{"formula": "yttrium molybdenum oxide Y2Mo2O7", "sg": "Fd-3m, #227", "xc": "DFT-r2SCAN", "mean atomic volume [Å3/atom]": 12.3, "observed": "volume 12.17 Å³/atom (diffraction)"}
{"formula": "LaBi3Te6", "sg": "C2/m", "xc": "DFT-r2SCAN", "B0 [GPa]": 18}